We ran PET-OMat-S (machine-learned potential) on Al2NP in R3m, No. 160 (remark: without LO-TO splitting) and found that its maximum zone-center phonon frequency (no LO-TO splitting) is 632 cm^-1.
When Sr2NbSnO6 in P4/mmm, No. 123 is calculated with PW91 (remark: without LO-TO splitting), the maximum zone-center phonon frequency (no LO-TO splitting) is 659 cm^-1.
We ran optB88-vdW on YCd3 in Fm-3m, No. 225 (external pressure of 3 GPa) and found that its min. optical phonon freq. at Γ (imag. as negative) is 106.7 cm^-1.
When silica in Cmce, No. 64 (+1.5% strain applied along the [010] axis) is calculated with BKS (force field), the V/N is 17.5 Å^3/atom. In experiments on unstrained SiO2 (P3121), the volume is 12.56 Å³/atom (diffraction).
When LuScO2Br2 in P4mm, No. 99 is calculated with PBE+D3(BJ), the min. optical phonon freq. at Γ (imag. as negative) is 36.11 cm^-1, the average electronic part of the relative permittivity is 4.561, the polarization-averaged long-wavelength refractive index is 2.136 and the birefringence Δn (ne − no) is -0.222.
We ran PBE on Au9HgSn2 in C2, No. 5 (+1% equibiaxial strain in (001)) and found that its V/N is 19.5 Å^3/atom.
When rhombohedral Al4C3 in R-3m is calculated with PBE, the cell length a is 3.354 Å, the lattice parameter c is 25.12 Å, the ρ is 2.931 g/cm^3, the mean nearest-neighbor separation is 1.974 Å, the minimum first-shell distance around Al is 1.928 Å and the maximum distance from Al to its first-shell neighbors is 2.182 Å. In experiments on it, a = 3.339, c = 24.996 Å (D71) and the density is 2.95 g/cm³ (D71).
When Sn2GeSi in Cm, No. 8 (+0.8% strain applied along the [100] axis) is calculated with PBE, the cell length a is 22.59 Å, the b-axis lattice constant is 4.315 Å, the lattice parameter c is 7.102 Å, the ρ is 4.865 g/cm^3, the mean nearest-neighbor separation is 2.558 Å and the minimum first-shell distance around Si is 2.370 Å.